Calculated properties

| crystal | space group | system | lab value | functional | result |
|---|---|---|---|---|---|
| NdFe4B4 (210) surface | P4_2/n, tetragonal | - | - | DFT-r2SCAN | E_surf 2.2 J/m^2 |
| NaCaAsO4 | Pnma, orthorhombic | - | - | diffusion Monte Carlo on cohesion (with LDA's fixed nodes, against r²SCAN) | DMC correction to the cohesive energy -0.02 eV atom⁻¹ |
| BaRu2O6 | P-31m | (10-11) surface | - | DFT-r2SCAN | E_surf 0.8 J/m^2 |
| SrP | P-62m, hexagonal | - | - | r²SCAN+rVV10 | ΔH_f -1.3 eV atom⁻¹ |
| X2-scandium oxyorthosilicate | C2/c, monoclinic | - | density 3.49 g/cm³ | DFT-r2SCAN | mass per unit volume 3.51 g/cm^3; energy above the convex hull of competing phases 15 meV per atom; E_coh per atom 6.92 eV atom⁻¹ |
| Nb3Mn3C | I4_1md, tetragonal | - | - | DFT-r2SCAN | V/N 14 Å^3/atom |
| Tm3Zr | P6_3/mmc, hexagonal | - | - | DFT-r2SCAN | V/N 28 Å^3/atom |
| InAl4Sb5 | Imm2 | - | - | r²SCAN+rVV10 | V/N 30 Å^3/atom |
| Sc5ZrCu4 | P4mm, tetragonal | - | - | DFT-r2SCAN | V/N 18 Å^3/atom |
| Ga2Te5 | I4/m | - | Ga2Te5 (I4/m): smallest direct gap 1.36 eV (film, optical absorption corrected for scattering) | DFT-HSE06 | theoretical lowest direct bandgap 1.55 eV; theoretical band gap with SOC 1.44 eV |
| TaVO4 | I41md | - | - | DFT-r2SCAN | μ_0M 0.35 T; energy of the lowest non-ferromagnetic order relative to the ferromagnetic state 10 meV per magnetic atom |
| SrCa4(PO4)3F | P63 | - | - | DFT-HSE06 | theoretical electronic band gap 7.5 eV |